Relaxed structures from a DFT study of Ba on Pb's site in PbTiO3 (P4mm)

They can include metastable forms and reference structures, such as a clean host or a free molecule. Learned potentials proposed many of the starting structures, and made any amorphous part.

A periodic cell (BaO36Pb11Ti12), relaxed in r2SCAN:
60
Lattice="7.6846 -3.8423 4.4826 3.8423 7.6846 -4.4826 -3.8423 7.6846 4.4826" pbc="T T T"
O 3.845 5.737 -2.779
Ti 5.739 5.78 -2.333
O 1.943 1.94 -0.625
O 1.928 5.78 -0.588
O 5.767 5.763 -0.573
O 1.924 9.595 -0.588
Pb 3.832 3.837 0.118
Pb 7.654 3.843 0.111
Pb 0.029 3.852 0.107
Pb 0.023 7.682 0.099
Pb 3.828 7.665 0.098
Pb 7.688 7.662 0.102
Pb 0.012 11.519 0.096
Pb 3.819 11.537 0.1
O 1.954 0.008 1.728
O 5.751 0.011 1.68
O 0.007 1.948 1.716
O 3.847 1.937 1.697
O 7.678 1.908 1.684
O 1.928 3.847 1.694
O 5.765 3.845 1.701
O 9.569 3.84 1.7
O 0.014 5.758 1.669
O 3.846 5.762 1.702
O 7.682 5.767 1.681
O 1.919 7.683 1.696
O 5.757 7.674 1.674
O 0.01 9.605 1.662
O 3.832 9.6 1.668
O 1.926 11.529 1.681
Ti 9.623 1.948 2.131
Ti 9.627 5.743 2.134
Ti 1.925 9.61 2.134
Ti 5.742 9.583 2.096
Ti 1.904 1.903 2.169
Ti 5.762 1.927 2.154
Ti 1.935 5.758 2.155
Ti 5.772 5.762 2.15
O 5.749 -1.913 3.871
O 1.92 1.922 3.931
O 5.773 1.924 3.917
O -1.906 5.757 3.855
O 1.924 5.76 3.916
O 5.778 5.767 3.913
O 1.925 9.615 3.895
O 5.758 9.597 3.859
Pb 3.837 3.841 4.581
Pb 0.003 7.706 4.597
Pb 3.841 7.705 4.59
O 5.758 -0.01 6.147
O -0.011 5.755 6.148
O 5.758 7.692 6.14
O 3.84 1.935 6.183
O 1.933 3.842 6.188
O 5.746 3.843 6.187
O 3.838 5.748 6.19
Ti 5.786 1.9 6.574
Ti 1.891 5.781 6.59
Ti 5.782 5.791 6.575
Ba 3.848 3.848 8.749

A periodic cell (BaO36Pb11Ti12, charge +2), relaxed in r2SCAN with forces of up to 0.20 eV/Å left:
60
Lattice="7.6846 -3.8423 4.4826 3.8423 7.6846 -4.4826 -3.8423 7.6846 4.4826" pbc="T T T"
O 3.842 5.752 -2.864
Ti 5.68 5.672 -2.332
O 1.977 1.979 -0.656
O 1.946 5.749 -0.63
O 5.665 5.699 -0.573
O 1.916 9.542 -0.611
Pb 7.647 3.786 0.048
Pb 0.065 3.935 -0.013
Pb 3.851 3.867 0.065
Pb -0.001 7.703 0.08
Pb 3.809 7.677 0.054
Pb 7.715 7.664 0.109
Pb 3.813 11.581 0.096
O 9.572 3.847 1.618
O 0.039 5.775 1.622
O 0.021 9.627 1.623
O 3.809 9.606 1.645
O 5.775 0.04 1.651
O 7.696 1.923 1.659
O 5.763 3.839 1.713
O 3.797 5.731 1.736
O 7.657 5.783 1.735
O 1.91 7.688 1.705
O 5.736 7.651 1.66
O 1.937 11.542 1.71
O 1.549 0.299 1.837
O 3.886 1.881 1.785
O 1.839 3.856 1.793
O 0.428 1.329 1.861
Ti 5.72 9.57 2.019
Ti 9.645 1.951 2.084
Ti 9.465 5.688 2.12
Ti 1.913 9.593 2.117
Ti 5.829 1.929 2.179
Ti 1.902 5.807 2.197
Ti 5.693 5.756 2.157
Ti 2.134 2.114 2.378
O 5.724 9.581 3.793
O 5.759 -1.863 3.885
O 5.863 1.847 3.947
O -1.851 5.749 3.851
O 5.748 5.782 3.92
O 1.888 9.608 3.884
O 1.82 5.84 3.961
O 2.03 2.01 4.144
Pb 7.638 7.675 4.496
Pb 0.07 7.755 4.507
Pb 3.869 7.711 4.554
Pb 3.883 3.903 4.656
O 5.765 7.712 6.094
O 5.955 -0.124 6.166
O 3.895 1.886 6.225
O 5.758 3.834 6.21
O 1.888 3.902 6.231
O 3.825 5.759 6.227
O -0.13 5.963 6.205
Ti 5.835 1.866 6.574
Ti 1.867 5.836 6.604
Ti 5.797 5.813 6.566
Ba 3.836 3.826 8.572

A periodic cell (BaO69Pb22Ti23), relaxed in r2SCAN with forces of up to 0.10 eV/Å left:
115
Lattice="-11.5269 3.8423 0 0 -11.5269 4.4826 -3.8423 7.6846 8.9651" pbc="T T T"
O -3.846 -1.932 1.68
O -9.597 -0.001 1.678
O -5.759 -0.003 1.682
O -1.953 -0.003 1.711
O -11.526 1.892 1.711
O -7.682 1.912 1.681
O -3.849 1.93 1.679
O -9.574 3.846 1.713
Ti -9.6 -1.912 2.131
Ti -5.759 -1.927 2.137
Ti -1.907 -1.905 2.147
Ti -9.622 1.936 2.143
Ti -5.765 1.921 2.136
Ti -1.911 1.905 2.141
O -5.768 -5.763 3.893
O -1.926 -5.758 3.894
O -9.594 -5.75 3.856
O -9.606 -1.921 3.89
O -5.759 -1.923 3.894
O -1.921 -1.922 3.909
O -9.611 1.918 3.906
O -5.762 1.916 3.894
O -1.926 1.914 3.903
O -9.611 5.764 3.905
Pb -7.668 -7.679 4.605
Pb -3.841 -7.685 4.593
Pb -11.527 -3.822 4.604
Pb -7.685 -3.846 4.59
Pb -3.844 -3.842 4.591
Pb -11.533 0.005 4.586
Pb -7.685 -0.005 4.581
Pb -3.838 -0.008 4.579
Pb -11.534 3.834 4.584
Pb -7.704 3.826 4.568
Pb -3.843 3.827 4.576
O -5.767 3.832 6.141
O -7.694 5.761 6.139
O -13.448 7.675 6.142
O -5.769 -7.68 6.174
O -1.935 -7.681 6.168
O -7.681 -5.751 6.169
O -3.846 -5.761 6.172
O -11.53 -5.731 6.194
O -9.598 -3.838 6.162
O -5.761 -3.838 6.172
O -1.923 -3.843 6.173
O -11.529 -1.922 6.17
O -7.68 -1.918 6.165
O -3.841 -1.922 6.171
O -9.606 -0.001 6.161
O -5.762 -0.002 6.163
O -11.531 1.917 6.172
O -7.685 1.916 6.159
O -3.843 1.918 6.158
O -13.45 3.837 6.171
O -9.608 3.839 6.162
O -11.53 5.76 6.161
Ti -9.623 -5.778 6.624
Ti -5.766 -5.757 6.628
Ti -1.926 -5.766 6.625
Ti -9.601 -1.92 6.612
Ti -5.76 -1.917 6.621
Ti -1.923 -1.923 6.628
Ti -9.606 1.919 6.612
Ti -5.764 1.915 6.611
Ti -5.787 5.74 6.579
Ti -13.451 5.756 6.614
Ti -9.612 5.763 6.608
O -5.773 5.748 8.339
O -13.439 9.595 8.34
O -5.762 -5.759 8.389
O -13.454 -1.923 8.386
O -9.603 -1.922 8.37
O -5.761 -1.921 8.383
O -13.453 1.917 8.39
O -9.606 1.912 8.371
O -5.761 1.92 8.37
O -13.454 5.765 8.371
O -9.604 5.761 8.367
Pb -11.522 -3.862 9.045
Pb -7.697 -3.844 9.056
Pb -3.847 -3.842 9.063
Pb -11.519 0.002 9.056
Pb -7.695 0.018 9.051
Pb -3.846 0.014 9.061
Pb -3.845 3.833 9.082
Pb -11.51 3.86 9.05
Pb -7.679 3.851 9.068
Pb -11.53 7.694 9.069
Pb -7.703 7.683 9.082
O -9.607 -3.843 10.636
O -11.522 -1.924 10.62
O -7.693 -1.917 10.625
O -9.609 -0.001 10.638
O -5.768 0.01 10.626
O -11.52 1.924 10.621
O -7.69 1.92 10.644
O -3.844 1.924 10.647
O -9.609 3.838 10.643
O -5.774 3.84 10.644
O -13.446 3.853 10.621
O -11.524 5.763 10.642
O -3.845 -5.751 10.666
O -5.754 -3.84 10.669
O -3.844 -1.93 10.67
O -13.462 0.001 10.666
Ti -13.427 -1.943 11.063
Ti -9.608 -1.922 11.093
Ti -5.788 -1.897 11.069
Ti -13.426 1.948 11.062
Ti -9.605 1.919 11.101
Ti -5.769 1.93 11.101
O -5.779 -1.911 12.829
O -9.608 -1.923 12.851
Ba -3.843 -3.841 13.237

A periodic cell (BaO36Pb11Ti12), relaxed in HSE06 with forces of up to 0.14 eV/Å left:
60
Lattice="7.6846 -3.8423 4.4826 3.8423 7.6846 -4.4826 -3.8423 7.6846 4.4826" pbc="T T T"
O 3.844 5.736 -2.778
Ti 5.739 5.782 -2.329
O 1.932 1.931 -0.655
O 1.927 5.774 -0.617
O 5.768 5.758 -0.608
O 1.923 9.597 -0.616
Pb 0.022 3.846 0.144
Pb 0.023 7.683 0.126
Pb 3.832 7.668 0.125
Pb 7.689 7.657 0.13
Pb 0.012 11.526 0.131
Pb 3.82 11.537 0.13
Pb 3.833 3.833 0.151
Pb 7.661 3.845 0.15
O 1.954 0.007 1.719
O 5.751 0.008 1.675
O 0.006 1.949 1.714
O 3.847 1.934 1.692
O 7.678 1.907 1.681
O 1.928 3.847 1.689
O 5.769 3.846 1.697
O 9.573 3.842 1.7
O 0.01 5.757 1.668
O 3.844 5.763 1.696
O 7.68 5.771 1.681
O 1.918 7.682 1.687
O 5.759 7.677 1.673
O 0.008 9.608 1.66
O 3.835 9.599 1.665
O 1.927 11.527 1.674
Ti 9.625 1.951 2.143
Ti 9.629 5.742 2.145
Ti 1.927 9.611 2.138
Ti 5.743 9.586 2.106
Ti 1.903 1.9 2.174
Ti 5.762 1.928 2.161
Ti 1.934 5.759 2.16
Ti 5.771 5.765 2.158
O 5.756 -1.921 3.837
O -1.915 5.763 3.828
O 5.763 9.605 3.829
O 1.921 1.92 3.896
O 5.773 1.921 3.884
O 1.922 5.762 3.881
O 5.777 5.77 3.88
O 1.926 9.614 3.858
Pb 3.836 3.84 4.609
Pb -0.001 7.707 4.633
Pb 3.845 7.71 4.621
O 5.757 -0.006 6.148
O -0.007 5.755 6.144
O 5.758 7.691 6.14
O 3.84 1.936 6.179
O 1.936 3.842 6.181
O 5.748 3.843 6.179
O 3.838 5.748 6.185
Ti 5.782 1.902 6.589
Ti 1.893 5.779 6.597
Ti 5.78 5.79 6.586
Ba 3.847 3.846 8.771

A periodic cell (BaO36Pb11Ti12, charge +2), relaxed in HSE06 with forces of up to 0.23 eV/Å left:
60
Lattice="7.6846 -3.8423 4.4826 3.8423 7.6846 -4.4826 -3.8423 7.6846 4.4826" pbc="T T T"
O 3.849 5.754 -2.852
Ti 5.685 5.65 -2.332
O 1.963 1.972 -0.687
O 1.942 5.755 -0.663
O 5.668 5.693 -0.606
O 1.908 9.551 -0.635
Pb 0.05 3.947 0.022
Pb 7.649 3.785 0.079
Pb 3.864 3.875 0.099
Pb -0.006 7.699 0.116
Pb 3.808 7.683 0.076
Pb 7.696 7.681 0.143
Pb 3.823 11.569 0.13
O 9.567 3.865 1.626
O 0.031 5.769 1.623
O 0.018 9.626 1.628
O 3.811 9.605 1.645
O 5.771 0.037 1.652
O 7.698 1.927 1.652
O 5.764 3.843 1.71
O 3.796 5.732 1.727
O 7.637 5.786 1.738
O 1.906 7.686 1.696
O 5.729 7.656 1.659
O 1.93 11.53 1.708
O 1.59 0.311 1.817
O 0.493 1.295 1.848
O 3.9 1.897 1.785
O 1.847 3.855 1.795
Ti 5.72 9.573 2.037
Ti 9.649 1.963 2.091
Ti 9.427 5.702 2.132
Ti 1.912 9.585 2.124
Ti 5.833 1.93 2.181
Ti 1.902 5.809 2.193
Ti 5.683 5.76 2.167
Ti 2.148 2.115 2.378
O 5.762 -1.873 3.849
O -1.862 5.754 3.818
O 5.731 9.593 3.769
O 5.873 1.846 3.911
O 1.824 5.848 3.92
O 5.734 5.783 3.893
O 1.888 9.602 3.854
O 2.036 2.008 4.12
Pb 0.08 7.741 4.544
Pb 7.634 7.68 4.532
Pb 3.863 7.708 4.592
Pb 3.878 3.9 4.692
O 5.769 7.716 6.095
O 5.946 -0.13 6.155
O 3.894 1.882 6.216
O 5.756 3.833 6.205
O 1.89 3.901 6.221
O 3.823 5.763 6.221
O -0.129 5.947 6.191
Ti 5.824 1.869 6.582
Ti 1.868 5.829 6.61
Ti 5.795 5.815 6.574
Ba 3.833 3.818 8.583

A periodic cell (BaO36Pb11Ti12, charge +2), relaxed in DD-RSH-CAM with forces of up to 0.15 eV/Å left:
60
Lattice="7.6846 -3.8423 4.4826 3.8423 7.6846 -4.4826 -3.8423 7.6846 4.4826" pbc="T T T"
O 3.852 5.763 -2.842
Ti 5.686 5.634 -2.327
O 1.961 1.968 -0.709
O 1.934 5.75 -0.677
O 5.665 5.679 -0.616
O 1.893 9.555 -0.643
Pb 0.043 3.959 0.04
Pb 7.648 3.78 0.098
Pb 3.873 3.877 0.123
Pb -0.009 7.701 0.127
Pb 3.807 7.689 0.094
Pb 7.683 7.685 0.149
Pb 3.823 11.569 0.147
O 7.699 1.927 1.647
O 9.572 3.873 1.634
O 0.027 5.76 1.627
O 0.013 9.622 1.628
O 3.808 9.61 1.64
O 5.771 0.035 1.655
O 5.766 3.842 1.713
O 3.794 5.742 1.723
O 7.62 5.789 1.739
O 1.899 7.683 1.688
O 5.734 7.658 1.657
O 1.923 11.524 1.709
O 1.63 0.321 1.822
O 0.54 1.285 1.849
O 3.912 1.906 1.799
O 1.86 3.858 1.811
Ti 5.718 9.576 2.024
Ti 9.647 1.964 2.092
Ti 9.396 5.702 2.139
Ti 1.907 9.58 2.114
Ti 5.833 1.928 2.18
Ti 1.9 5.807 2.19
Ti 5.677 5.759 2.166
Ti 2.168 2.122 2.393
O 5.74 9.604 3.745
O 5.762 -1.883 3.831
O -1.873 5.753 3.803
O 1.885 9.596 3.832
O 5.892 1.833 3.901
O 5.73 5.792 3.881
O 1.817 5.859 3.906
O 2.039 2.007 4.124
Pb 0.101 7.74 4.564
Pb 3.859 7.708 4.602
Pb 7.621 7.68 4.554
Pb 3.88 3.904 4.698
O 5.766 7.72 6.094
O 5.917 -0.133 6.155
O 3.893 1.885 6.202
O 5.755 3.831 6.2
O 1.897 3.901 6.204
O 3.824 5.764 6.212
O -0.127 5.919 6.185
Ti 5.817 1.873 6.58
Ti 1.873 5.826 6.605
Ti 5.795 5.815 6.567
Ba 3.839 3.828 8.603

A periodic cell (BaO36Pb11Ti12), relaxed in DD-RSH-CAM with forces of up to 0.18 eV/Å left:
60
Lattice="7.6846 -3.8423 4.4826 3.8423 7.6846 -4.4826 -3.8423 7.6846 4.4826" pbc="T T T"
O 3.846 5.734 -2.776
Ti 5.739 5.783 -2.331
O 1.928 1.927 -0.672
O 1.926 5.773 -0.631
O 5.769 5.758 -0.622
O 1.922 9.598 -0.629
Pb 0.025 7.683 0.14
Pb 3.832 7.668 0.138
Pb 7.689 7.653 0.146
Pb 0.013 11.529 0.149
Pb 3.816 11.538 0.146
Pb 0.023 3.844 0.163
Pb 3.831 3.832 0.167
Pb 7.663 3.845 0.168
O 1.956 0.007 1.721
O 5.751 0.007 1.677
O 3.847 1.934 1.694
O 7.678 1.908 1.683
O 0.006 1.951 1.716
O 1.928 3.847 1.691
O 5.769 3.846 1.699
O 9.572 3.841 1.703
O 0.008 5.756 1.669
O 3.843 5.763 1.697
O 7.679 5.771 1.683
O 1.918 7.682 1.687
O 5.759 7.678 1.674
O 0.007 9.609 1.661
O 3.835 9.6 1.667
O 1.928 11.527 1.676
Ti 9.626 1.951 2.142
Ti 9.629 5.742 2.144
Ti 1.927 9.611 2.136
Ti 5.745 9.588 2.103
Ti 1.902 1.899 2.173
Ti 5.763 1.927 2.16
Ti 1.932 5.76 2.158
Ti 5.77 5.765 2.155
O 5.76 -1.926 3.821
O -1.92 5.767 3.813
O 1.926 9.613 3.844
O 5.767 9.608 3.813
O 1.92 1.92 3.883
O 5.773 1.92 3.87
O 1.921 5.762 3.866
O 5.777 5.771 3.865
Pb 3.836 3.84 4.621
Pb 3.847 7.714 4.637
Pb -0.003 7.707 4.65
O 5.757 -0.004 6.149
O -0.004 5.756 6.147
O 5.759 7.689 6.142
O 3.839 1.937 6.174
O 1.936 3.842 6.177
O 5.748 3.843 6.174
O 3.838 5.748 6.181
Ti 5.779 1.903 6.587
Ti 1.896 5.777 6.595
Ti 5.779 5.787 6.583
Ba 3.847 3.845 8.778
